DFT results

PET-MAD-S 1.6 (machine-learned potential) gives BaScAgTe2Se (Cmcm) a G_H of 24.89 GPa, a Young's modulus E in the Hill approximation of 62.86 GPa, a highest Γ-point phonon frequency of the simulation cell of 218.5 cm⁻¹, an E_mix (ref. BaScAgSe3 and BaScAgTe3, both Cmcm) of -0.588 meV atom⁻¹, a Voigt-Reuss-Hill Poisson ratio ν_VRH of 0.263 and a polycrystalline longitudinal sound velocity of 3.598 km s⁻¹.

PBEsol gives Cd3InGa2Sb3S3 (#8) a G_H of 22.38 GPa, a Young's modulus E in the Hill approximation of 58.74 GPa, a highest Γ-point phonon frequency of the simulation cell of 300.7 cm⁻¹, an E_mix (ref. CdGaSbS and CdInSbS, both R3m) of -1.014 meV atom⁻¹, a Voigt-Reuss-Hill Poisson ratio ν_VRH of 0.312 and a polycrystalline longitudinal sound velocity of 3.943 km s⁻¹.

PET-MAD-S 1.6 (machine-learned potential) predicts that YInH6 (R-3m) has a G_H of 31.15 GPa, a Young's modulus E in the Hill approximation of 78.92 GPa, an elastic stiffness coefficient c11 of 119.3 GPa, an elastic stiffness coefficient c12 of 26.66 GPa, an elastic stiffness coefficient c13 of 22.26 GPa and an elastic stiffness coefficient c33 of 126.9 GPa.

PET-OMat-S (machine-learned potential) gives AuGeP (#156) a G_H of 27.05 GPa, a Young's modulus E in the Hill approximation of 74.33 GPa, an elastic stiffness coefficient c11 of 128.5 GPa, an elastic stiffness coefficient c12 of 70.77 GPa, an elastic stiffness coefficient c13 of 89.86 GPa and an elastic stiffness coefficient c33 of 130.3 GPa.

PET-OMAD-S (machine-learned potential) predicts that Cu3PSe4 (#215) has a G_H of 27.81 GPa, a Young's modulus E in the Hill approximation of 74.03 GPa, an elastic stiffness coefficient c11 of 95.92 GPa, an elastic stiffness coefficient c12 of 61.56 GPa, an elastic stiffness coefficient c44 of 38.40 GPa and a Voigt-Reuss-Hill Poisson ratio ν_VRH of 0.331.

PET-MAD-S 1.6 (machine-learned potential) predicts that KLiCdSe2 (#156) has a G_H of 18.96 GPa, a Young's modulus E in the Hill approximation of 47.37 GPa, an elastic stiffness coefficient c11 of 59.56 GPa, an elastic stiffness coefficient c12 of 20.62 GPa, an elastic stiffness coefficient c13 of 18.12 GPa and an elastic stiffness coefficient c33 of 51.45 GPa.

PET-OMat-S (machine-learned potential) gives TlNaCu2Se2 (P-3m1) a G_H of 17.95 GPa, a Young's modulus E in the Hill approximation of 46.94 GPa, an elastic stiffness coefficient c11 of 93.45 GPa, an elastic stiffness coefficient c12 of 45.27 GPa, an elastic stiffness coefficient c13 of 21.65 GPa and an elastic stiffness coefficient c33 of 42.33 GPa.

PET-OMat-S (machine-learned potential) predicts that IrCo3Al4 (P4/mmm) has a G_H of 107.1 GPa, a Young's modulus E in the Hill approximation of 269.6 GPa, an elastic stiffness coefficient c11 of 285.7 GPa, an elastic stiffness coefficient c12 of 142.7 GPa, an elastic stiffness coefficient c13 of 128.9 GPa and an elastic stiffness coefficient c33 of 303.2 GPa.

MACE-MPA-0 (machine-learned potential) predicts that BaAu2HfSe3S (#1) (remark: doubtful: it relaxed to a cell whose proportions differ from the given one's by over 8%) has a G_H of 8.73 GPa, a Young's modulus E in the Hill approximation of 23.06 GPa, a Voigt-Reuss-Hill Poisson ratio ν_VRH of 0.321, a polycrystalline longitudinal sound velocity of 2.214 km s⁻¹, a transverse sound velocity v_t of the polycrystalline aggregate of 1.138 km s⁻¹ and a θ_D from elastic constants of 121.9 K.

PBEsol gives GaAl2P3 (#21) a G_H of 47.97 GPa, a Young's modulus E in the Hill approximation of 121.4 GPa, a Voigt-Reuss-Hill Poisson ratio ν_VRH of 0.265, a theoretical Vickers hardness (H_v, empirical model) of 7.243 GPa and a polycrystalline longitudinal sound velocity of 7.140 km s⁻¹.

In the lab, CaF2 (Fm-3m) shows a shear modulus of 42.4 GPa (fluorite, 298 K, Voigt-Reuss-Hill average), a Young's modulus of 98.6 GPa (polycrystal, hot-pressed), a C11 of 165.1 GPa (single crystal, 300 K), a C12 of 43.98 GPa (single crystal, 298 K), a C44 of 33.8 GPa (298 K, ultrasonic pulse superposition) and a Poisson's ratio of 0.28 (single crystal, typical value). PET-OMAD-S (machine-learned potential) predicts that cubic CaF2 (starting from the CaF2 prototype) has a G_H of 43.43 GPa, a Young's modulus E in the Hill approximation of 110.9 GPa, an elastic stiffness coefficient c11 of 164.7 GPa, an elastic stiffness coefficient c12 of 41.74 GPa, an elastic stiffness coefficient c44 of 34.31 GPa and a Voigt-Reuss-Hill Poisson ratio ν_VRH of 0.277.

SevenNet-0 (machine-learned potential) gives Pd3Ir3GeSi2 (#174) a G_H of 38.68 GPa, a Young's modulus E in the Hill approximation of 109.0 GPa, an elastic stiffness coefficient c11 of 266.7 GPa, an elastic stiffness coefficient c12 of 183.8 GPa, an elastic stiffness coefficient c13 of 175.4 GPa and an elastic stiffness coefficient c33 of 213.8 GPa.